Computed values

Within PBEsol, γ′-Ni3Al (P = 8 GPa) is found to have a N(E) within ~0.2 eV of EF of 0.893 states/eV per atom, an average Fermi velocity of 2.411 10⁵ m/s, a spin polarization near the Fermi level of -34.91 %, a highest spin moment of any atom of 0.227 μ_B, a direction-averaged Drude plasma frequency of 4.500 eV and a ρ0λ averaged over transport directions of 9.203 10⁻¹⁶ Ω m². As measured, Ni3Al (cubic Cu3Au type (L1_2), Pm-3m) at ambient pressure has an ordered moment of 0.075 μB (for Ni, magnetisation).

HfZrNb2Si4 (hafnium zirconium niobium silicide) in Pmm2 was studied in PBEsol, where its N(E) within ~0.2 eV of EF equals 0.457 states/eV per atom.

Within rSCAN, In3Al2As4Bi in R3m is found to have a N(E) within ~0.2 eV of EF of 0.075 states/eV per atom.

Within PBEsol, NiVAs2 (nickel vanadium arsenide) in Pmn21 ([100] axis strained uniaxially by +1.6%) is found to have a N(E) within ~0.2 eV of EF of 0.633 states/eV per atom, a spin polarization near the Fermi level of -33.72 %, a highest spin moment of any atom of 0.788 μ_B, a strain energy per atom of 1.023 meV atom⁻¹ and an applied uniaxial stress (σ > 0 for tension) of 1.668 GPa.

Within PBEsol, fluorite-type NiSi2 is found to have a N(E) within ~0.2 eV of EF of 0.304 states/eV per atom and an average Fermi velocity of 6.776 10⁵ m/s.

Within PBE, Ba2CuSe3 in P-6 is found to have a N(E) within ~0.2 eV of EF of 0.798 states/eV per atom, a spin polarization near the Fermi level of -20.09 % and a highest spin moment of any atom of 0.242 μ_B.

Within PBE, intermetallic PtPdCo4 in R-3m is found to have a N(E) within ~0.2 eV of EF of 1.052 states/eV per atom and a highest spin moment of any atom of 1.968 μ_B.

Within r2SCAN, α′-Ag3In in Pm-3m is found to have a N(E) within ~0.2 eV of EF of 0.286 states/eV per atom and an average Fermi velocity of 13.05 10⁵ m/s.

HfNiSi4 (hafnium nickel silicide) in R-3m was studied in r2SCAN, where its N(E) within ~0.2 eV of EF equals 0.295 states/eV per atom.

Within PBE+D3(BJ), TiS2 (titanium sulfide) in P-3m1 ((0001)-plane biaxial strain: -1.5%) is found to have a N(E) within ~0.2 eV of EF of 0.205 states/eV per atom, an average Fermi velocity of 3.735 10⁵ m/s, a strain energy per atom of 4.947 meV atom⁻¹ and a mean in-plane stress (negative in compression) of -2.701 GPa.

intermetallic TaW6 in C2/m (under biaxial strain of -3.6% in the (001) plane, other dimensions fixed) was studied in r2SCAN (remark: doubtful: the k-mesh, or the interpolation on it, may be too coarse), where its N(E) within ~0.2 eV of EF equals 0.368 states/eV per atom.

Within PBEsol, intermetallic NiCuAl in Cm ([001] axis strained uniaxially by +2.4%) is found to have a N(E) within ~0.2 eV of EF of 0.503 states/eV per atom.

Hf2ZrTi2N5 (hafnium zirconium titanium nitride) in Imm2 ((100)-plane biaxial strain: +0.8%) was studied in LDA, where its N(E) within ~0.2 eV of EF equals 0.366 states/eV per atom, its strain energy per atom equals 2.566 meV atom⁻¹ and its mean in-plane stress (negative in compression) equals 4.729 GPa.

HfSnTe3S in Pm (shear strain of +4.5% between the [010] and [100] directions) was studied in r2SCAN+rVV10 (remark: doubtful), where its N(E) within ~0.2 eV of EF equals 0.191 states/eV per atom.

Within PBE+SOC, L10 PtZn (P = 3 GPa) is found to have a N(E) within ~0.2 eV of EF of 0.226 states/eV per atom and an average Fermi velocity of 10.74 10⁵ m/s.

SrRuN2 in P4/nmm was studied in PBE, where its N(E) within ~0.2 eV of EF equals 0.611 states/eV per atom.

Within PBEsol, intermetallic Fe2Mn in I4/mmm (uniaxial [110] strain of -4.5%, laterally clamped) (remark: doubtful) is found to have a N(E) within ~0.2 eV of EF of 1.252 states/eV per atom, an average Fermi velocity of 3.231 10⁵ m/s, a spin polarization near the Fermi level of -12.23 %, a highest spin moment of any atom of 1.240 μ_B, a strain energy per atom of 24.99 meV atom⁻¹ and an applied uniaxial stress (σ > 0 for tension) of -17.29 GPa.

Within PBE+D3(BJ), BaGe (barium germanide) in Cmcm ([100] axis strained uniaxially by -2%) is found to have a N(E) within ~0.2 eV of EF of 0.339 states/eV per atom and an average Fermi velocity of 4.044 10⁵ m/s.

Within r2SCAN, a freestanding sheet of GaSb (gallium antimonide) is found to have a N(E) within ~0.2 eV of EF of 0.384 states/eV per atom.

ZrTiSi2 (zirconium titanium silicide) in Pmmm (P = 4 GPa) was studied in PBEsol, where its N(E) within ~0.2 eV of EF equals 0.496 states/eV per atom and its average Fermi velocity equals 4.921 10⁵ m/s.

VSnS3Se in P3m1 was studied in PBE+rVV10L, where its N(E) within ~0.2 eV of EF equals 0.263 states/eV per atom, its spin polarization near the Fermi level equals 86.96 % and its highest spin moment of any atom equals 1.142 μ_B.

B2 CoFe (P = 10 GPa) was studied in r2SCAN, where its N(E) within ~0.2 eV of EF equals 0.383 states/eV per atom, its average Fermi velocity equals 6.215 10⁵ m/s, its spin polarization near the Fermi level equals -32.33 % and its highest spin moment of any atom equals 2.973 μ_B. As measured, Fe0.5Co0.5 (B2, Pm-3m) at ambient pressure has an ordered moment of 3 μB (for Fe, ordered alloy, approximate value, polarised neutron diffraction).

Within r2SCAN, LaNi2Ge2 in I4/mmm (at 8 GPa) is found to have a N(E) within ~0.2 eV of EF of 0.686 states/eV per atom.

Hf4C3N in Cmmm (+3% uniaxial strain along [100]) was studied in LDA (VWN), where its N(E) within ~0.2 eV of EF equals 0.175 states/eV per atom.